strontium lanthanum zirconium oxide (SrLa2ZrO6) in P21/c, on the lattice of BaLa2ZrO6
functional: HSE06@PBE
computed band gap: 4.4 eV

indium gallium phosphide (InGaP2) in P3m1, +1% uniaxial strain along [11-20]
functional: GW (G0W0@PBE)
computed band gap: 1.3 eV
experiment: unstrained InGaP2 (phase not stated): band gap 1.86 eV (lattice-matched to GaAs; varies with ordering)

SnSiC2 in P3m1
functional: DFT-PBEsol
bulk modulus: 169 GPa

TiNbN2 in P4/mmm
functional: DFT-PBE
density of states within about 0.2 eV of the Fermi level: 0.452 states/eV per atom
mean Fermi velocity: 8.082 10⁵ m/s

MoSeTe, ultrathin sheet
functional: DFT-PBE
mean in-plane Young's modulus of the sheet: 88.28 N/m

CdMnSeTe in R3m
functional: PBE+U
remark: not the ground state
net magnetic moment: 1.2 μB per atom

Sc4InN5 in C2/m, +1% biaxial strain in the (001) plane
functional: DFT-r2SCAN
longest distance from In to its first shell of neighbours: 2.345 Å
strain normal to the (001) plane: -0.586 %

CaZn3O4 in Amm2
functional: DFT-PBE
remark: doubtful
static dielectric constant: 10

intermetallic ThAu in Cmcm, +0.5% biaxial strain in the (001) plane
functional: DFT-r2SCAN
lattice constant a: 3.887 Å
lattice constant b: 11.83 Å
lattice constant c: 4.556 Å
density: 13.60 g/cm³
mean distance to the nearest neighbour: 3.015 Å
shortest distance from Au to its first shell of neighbours: 2.919 Å

GeSb2SeTe3 in R3m, -1.5% biaxial strain in the (0001) plane
functional: rVV10
energy relative to the unstrained cell: 3.172 meV/atom
mean in-plane stress, positive in tension: -1.096 GPa

moissanite-6H (silicon carbide), started as P63mc
functional: DFT-PBE
volume: 11 Å³ per atom
experiment: volume 10.36 Å³/atom (6-layer polytype, diffraction)

rock-salt lanthanum antimonide in Fm-3m, +1.5% biaxial strain in the (001) plane, other dimensions held
functional: PET-OMat-S (machine-learned potential)
remark: without LO-TO splitting
highest zone-center phonon frequency: 111 cm⁻¹